{"formula": "NaNbO3 (sodium niobium oxide)", "sg": "R3m, no. 160", "case": "(11-20) biaxial strain, ε∥ = +3.6%, ε⊥ = 0", "xc": "LDA", "computed minimum vertical band gap [eV]": 3.496, "experiment": "unstrained NaNbO3 (Pbcm): smallest direct gap 4.45 eV (295 K, spectroscopic ellipsometry)"}
{"formula": "V2Te3 (vanadium telluride)", "sg": "R-3, no. 148", "case": "(0001) biaxial strain, ε∥ = +2%, ε⊥ = 0", "xc": "optB86b-vdW", "magnetic moment per atom [μ_B/atom]": 0.81}
{"formula": "NbWAsP3", "sg": "Cm", "xc": "PBEsol", "DOS within ~0.2 eV of EF [states/eV per atom]": 0.401, "shear modulus (VRH average) [GPa]": 107.8, "Young's modulus E in the Hill approximation [GPa]": 267.3, "ν (Hill average)": 0.240, "polycrystalline longitudinal sound velocity [km/s]": 6.349, "isotropic aggregate VS [km/s]": 3.711}
{"formula": "bromargyrite (AgBr)", "xc": "LDA", "reciprocal of the direction-averaged inverse hole effective mass [m_e]": 0.531, "experiment": "hole mass 0.79 m_e (single crystal, polaron mass; one of two values from band anisotropy, cyclotron resonance)"}
{"formula": "ordered Hf0.25Ti0.75O2", "sg": "P2, no. 3", "xc": "PBE", "V/N [Å³ per atom]": 11.0}
{"formula": "MgSc2Se4 spinel", "xc": "PBE", "average electron effective mass [m_e]": 0.44}
{"formula": "Sr2SeSO2", "sg": "R3m", "xc": "HSE06@PBE", "computed energy gap [eV]": 1.69}
{"formula": "TiGe (titanium germanide)", "sg": "F-43m, no. 216", "xc": "GW (G0W0 from PBE)", "computed minimum vertical band gap [eV]": 0.490}
{"formula": "3C-SiC", "xc": "LDA", "shear modulus (VRH average) [GPa]": 192.1, "Young's modulus E in the Hill approximation [GPa]": 449.7, "c11 [GPa]": 399.8, "c12 [GPa]": 141.3, "c44 [GPa]": 250.5, "experiment": "shear modulus 192 GPa (zinc blende (3C, beta), quoted earlier experiment), Young's modulus 390 GPa (β, zincblende, approximate), C11 390 GPa (cubic), C12 142 GPa (zinc blende (3C, beta), quoted earlier experiment), C44 256 GPa (cubic)"}
{"formula": "Al2TaSbO8", "sg": "Cm, no. 8", "xc": "r2SCAN+rVV10", "average electron effective mass [m_e]": 0.57}
{"formula": "Sn2CSi", "sg": "P-4m2, no. 115", "xc": "LDA", "lowest zone-center optical phonon frequency (negative if imaginary) [cm⁻¹]": 94.86}
{"formula": "ordered NbW0.5Mo0.5", "sg": "Cmm2, no. 35", "case": "+1.6% strain applied along the [100] axis", "xc": "PBE", "longest Mo bond length in the first coordination shell [Å]": 3.278, "average transverse strain [%]": -0.454}
{"formula": "skutterudite CoSb3", "xc": "SevenNet-0 (machine-learned potential)", "V/N [Å³ per atom]": 23.8, "experiment": "volume 23.05 Å³/atom (diffraction)"}
{"formula": "Pt3SeS5", "case": "sheet, +1.5% biaxial strain in its plane", "xc": "RPBE", "remark": "doubtful", "ionisation energy [eV]": 6.09}
{"formula": "In2GaAl2P5 (indium gallium aluminum phosphide)", "sg": "R3m, no. 160", "xc": "PBEsol", "remark": "doubtful", "mean electronic dielectric constant ε∞": 9.838, "directionally averaged long-wavelength refractive index": 3.137}
{"formula": "Hf3In2Ga3 intermetallic", "sg": "P-6m2, no. 187", "xc": "PW91", "computed energy gap [eV]": 0.00}
{"formula": "15R-ZnS", "xc": "PBE", "V/N [Å³ per atom]": 20.2, "experiment": "volume 19.85 Å³/atom (15-layer polytype, diffraction)"}
{"formula": "Na", "sg": "I4/mmm, no. 139", "xc": "r²SCAN", "c44 [GPa]": 5.56}
{"formula": "InAlO3 (indium aluminum oxide)", "sg": "P63/mmc, no. 194", "case": "biaxially strained by +0.5% in the (0001) plane", "xc": "GW (G0W0 from PBE)", "computed energy gap [eV]": 4.00}
{"formula": "NbTiN2", "sg": "P-6m2", "xc": "r²SCAN", "V/N [Å³ per atom]": 10.3}
{"formula": "InBr (indium bromide)", "sg": "Cmcm, no. 63", "xc": "r²SCAN", "Tm [K]": 430.6, "experiment": "melting point 558.35 K"}
{"formula": "Ga4Te3Se", "sg": "P3m1", "case": "+2% uniaxial strain along [0001]", "xc": "r2SCAN+D3(BJ)", "unit-cell parameter a [Å]": 3.991, "c lattice constant [Å]": 17.07, "density ρ [g/cm^3]": 5.224, "mean nearest-neighbour distance [Å]": 2.524, "minimum first-shell coordination distance d_min of Se [Å]": 2.535, "longest Se bond length in the first coordination shell [Å]": 2.535}
{"formula": "Ti2IrPtSi4 (titanium iridium platinum silicide)", "sg": "Pm, no. 6", "case": "biaxially strained by -1.5% in the (100) plane", "xc": "SCAN", "V/N [Å³ per atom]": 13.8}
{"formula": "TiPtNi2Si4 (titanium platinum nickel silicide)", "sg": "Pm, no. 6", "xc": "PBEsol", "DOS within ~0.2 eV of EF [states/eV per atom]": 0.478}
{"formula": "ZrTaTe4 (zirconium tantalum telluride)", "sg": "P-3m1, no. 164", "case": "+0.75% strain applied along the [11-20] axis", "xc": "rev-vdW-DF2", "V/N [Å³ per atom]": 28.2}
{"formula": "LaNbSe6 (lanthanum niobium selenide)", "case": "sheet", "xc": "PBEsol", "DOS within ~0.2 eV of EF [states/eV per atom]": 0.311}
{"formula": "Hf2ZrTiO8 (hafnium zirconium titanium oxide)", "sg": "Pmm2, no. 25", "xc": "MS2", "computed energy gap [eV]": 2.66}
{"formula": "MgCd3Zn3Se7 (magnesium cadmium zinc selenide)", "sg": "R3m, no. 160", "xc": "PET-OMat-S (machine-learned potential)", "V/N [Å³ per atom]": 26.7}
{"formula": "HfSnS4 (hafnium tin sulfide)", "sg": "Pmmn, no. 59", "xc": "PBE", "V/N [Å³ per atom]": 25.6}
{"formula": "In2PtBi2 intermetallic", "sg": "C2/c, no. 15", "xc": "PBE", "V/N [Å³ per atom]": 26.4}
{"formula": "Pb3ZrSn2O9", "sg": "Pmm2", "case": "+1% biaxial strain in the (001) plane", "xc": "HSE06@PBE", "computed energy gap [eV]": 3.04}
{"formula": "CdZn3S2Se2", "sg": "P3m1, no. 156", "case": "-1.2% strain applied along the [1-100] axis", "xc": "PBE", "energy difference ΔE with respect to the unstrained lattice [meV per atom]": 0.779, "uniaxial tensile stress (negative in compression) [GPa]": -0.816}